DFT results

With Boltzmann equation in the hybrid HSE06, we obtain for tetragonal silver gallium ditelluride (I-42d, no. 122) (temperature: 300) a HSE06-BTE ⟨κl⟩ at 300 K of 2.09 W/m-K, a smallest principal value of the HSE06 BTE lattice thermal conductivity tensor at 300 K of 2.09 W/m-K, a ratio of κL along the most conductive direction to that along the least conductive at 300 K (Boltzmann transport, HSE06) of 1.00 and a HSE06 mean relative line width of the phonon modes at 300 K from the Peierls-Boltzmann equation of 2.59 %. As measured, it has a thermal conductivity of 1 W/(m K) (chalcopyrite, 300 K). With DD-r²SCANH with spin-orbit coupling, we obtain for tetragonal SnZn2SiP4 (I-4, no. 82) a DD-r²SCANH direct–fundamental gap difference Eg,dir − Eg of 0.22 eV. Calculations on rhombohedral Sn3Bi2Te6 (R-3m, no. 166) with r²SCAN+rVV10 yield a formation enthalpy of -0.28 eV/atom. Calculations on a (11-3)-oriented surface of monoclinic RhNiLa2O6 (P21/c, no. 14) with r²SCAN yield a surface energy per unit area of 1.35 J/m2. Calculations on a (001)-oriented surface of tetragonal CdBeGe2As4 (I-42m, no. 121) with r²SCAN+rVV10 yield a surface energy per unit area of 0.96 J/m2. With LDA, we obtain for Ni8Ru (I4/mmm) a formation enthalpy of 0.05 eV/atom. Calculations on hexagonal Ti3InN2 (P63/mmc, no. 194) (spin-orbit: if heavy) with phonons alone in r²SCAN, at 300 K yield a ρph(300 K) from r2SCAN with any SOC correction of 77.07 uOhm cm and an electron MFP at 300 K (r²SCAN, incl. SOC correction if any) of 2.6 nm. Calculations on Y2Zn17 (R-3m) with r²SCAN yield a volume per atom of 15.4 Å³/atom. Measurements on it find a volume of 16.07 Å³/atom (diffraction). Calculations on monoclinic Sc3SbSe2 (C2/c, no. 15) with r²SCAN yield a total magnetic moment per atom of 0.00 μB/atom. Calculations on a (10-17)-oriented surface of rhombohedral BeNi3Sc2 (R-3m, no. 166) (non-spin-polarized) with r²SCAN yield an electron work function of 3.38 eV. With r²SCAN, we obtain for rhombohedral Pd4Y3 (R-3, no. 148) a λ × mean-squared phonon energy of 31.7 meV² and an ω_log (r2SCAN) of 9.0 meV. With r²SCAN, we obtain for monoclinic Hf4N3 (C2/m, no. 12) a G-modulus of 124 GPa and a modulus of elasticity of 317 GPa. With r²SCAN, we obtain for YF3 (Pm-3m) a total magnetic moment per atom of 0.00 μB/atom. Calculations on CuAlSeS (I212121) with at 0 K, r²SCAN yield a max. clamped EO coefficient rij of 0.35 pm/V, a maximum ratio of clamped n³r to the dielectric constant in the field direction of 0.69 pm/V and a maximum clamped electro-optic figure of merit n³r of 5.8 pm/V. With r²SCAN, we obtain for rhombohedral Hf5ScN5 (R3m, no. 160) a bulk modulus B of 238 GPa. Calculations on pseudowollastonite-type strontium metagermanate (C2/c, no. 15) with G0W0 from r²SCAN yield a theoretical minimum direct G0W0 band gap without excitonic effects of 6.49 eV. With r²SCAN, we obtain for a (111)-oriented surface of orthorhombic WTiB3 (Cmcm, no. 63) a surface energy per unit area of 2.85 J/m2. With r²SCAN, we obtain for orthorhombic Li5AsSe4Br2 (Amm2, no. 38) an ε_elec from r2SCAN of 4.69. With r²SCAN, we obtain for rhombohedral ZnCdSeS (R3m, no. 160) a theoretical direct gap Eg^dir of 1.10 eV. Measurements on Cd0.5Zn0.5S0.5Se0.5 (wurtzite, P63mc) find a band gap of 2.45 eV (film, 300 K, optical transmission). With a photodiode's simulation (drift-diffusion, with HSE06's gap and AMSET on r²SCAN's bands), we obtain for Ba7SiN6 (Pbcn) a photodetector bandwidth of 2.32 GHz, an efficiency-bandwidth product of 2.32 GHz, a saturation current density J_sat of 309.8 A/cm² and a quantum efficiency under 355 nm illumination of 100 %. With r²SCAN, we obtain for orthorhombic TiZr3N4 (Cmmm, no. 65) a mass per unit volume of 6.84 g/cm³, an E_hull (compound itself excluded from the hull) of 56 meV atom⁻¹, a cohesive energy of 7.01 eV/atom and a density of states at the Fermi energy of 0.36 per eV per atom. With r²SCAN, we obtain for cubic Mg2Ca6O (Fm-3m, no. 225) a r2SCAN square-wire resistivity ρ (w = 8 nm, T = 300 K, any SOC correction included) of 48.0 uOhm cm, a τ_Drude (300 K, r2SCAN, SOC-corrected where applicable) of 15.3 fs, a ρph(77 K) from Ziman's resistivity formula of 5.90 uOhm cm, a Drude plasma frequency from r2SCAN, SOC-corrected where applicable of 3.03 eV, a relative increase in electron-phonon resistivity with temperature at 300 K in r²SCAN (spin-orbit correction included, if any) of 0.357 % per K and a ρ_max/ρ_min over directions (r2SCAN, SOC-corrected where applicable) of 1.00. With r²SCAN+rVV10 with independent particles and HSE06's gap, we obtain for Li2BeSiS4 (Pc) an Abbe number of 27.2, a polarization-dependent absorption edge shift of 0.16 eV, a high-frequency dielectric constant ε∞ in the independent-particle approximation of 4.46, a theoretical maximum solar cell efficiency for a film 500 nm thick of 0.0 % and a linear absorption coefficient at a wavelength of 589 nm of 0.00 per μm. With r²SCAN, we obtain for cubic SnNi4Sc (F-43m, no. 216) a volume per atom of 13.3 Å³/atom. In experiments on it, the volume is 13.67 Å³/atom (diffraction). Calculations on orthorhombic InLa2N (Cmcm, no. 63) with r²SCAN yield a formation enthalpy of -1.07 eV/atom. Calculations on CoPt2Al4 (R-3m) with r²SCAN yield a total magnetic moment per atom of 0.00 μB/atom. With r²SCAN+U, we obtain for fresnoite-type V3Rb2O8 a volume per atom of 17.1 Å³/atom. With r²SCANh, we obtain for orthorhombic CuSmBaS3 (Cmcm, no. 63) a volume per atom of 23.9 Å³/atom. Calculations on Ti2InN (P63/mmc) with PBEsol with the coupling to phonons yield a Sommerfeld coefficient of 7.19 mJ/(mol K²). With HSE06, we obtain for orthorhombic AgCaPO4 (Cmcm, no. 63) a 300 K lattice thermal conductivity (LTC) along a from the Peierls–Boltzmann equation using HSE06 of 2.18 W/m-K, a BTE-calculated LTC along the b axis at 300 K using HSE06 of 1.88 W/m-K, a lattice thermal conductivity along the c axis at 300 K (BTE, HSE06) of 3.03 W/m-K, a phonon MFP at 50% of cumulative κL at 300 K from the HSE06 Boltzmann transport equation of 4.2 nm, a directionally averaged lattice thermal conductivity κL of the isotopically pure crystal at 300 K from the HSE06 phonon BTE of 2.37 W/m-K and a HSE06-BTE ratio of four-phonon to total scattering for heat-conducting modes at T = 300 K of 18.5 %. With r²SCAN, we obtain for Na2ZrN2 (P-3m1) a r2SCAN plasma frequency of 2.20 eV, a 300 K resistivity of 8-nm-wide square nanowires calculated with the r²SCAN functional of 61.8 uOhm cm, a ρph(77 K) from Ziman's resistivity formula of 2.60 uOhm cm, a Drude mean free time of electrons at 300 K from the r2SCAN functional of 33.0 fs, a phonon-limited (1/ρ)(dρ/dT) at T = 300 K from r2SCAN of 0.433 % per K and a resistivity anisotropy ρ_max/ρ_min (r2SCAN) of 1.94. Calculations on hexagonal NaBC (P63/mmc, no. 194) with r²SCAN yield a volume per atom of 9.4 Å³/atom.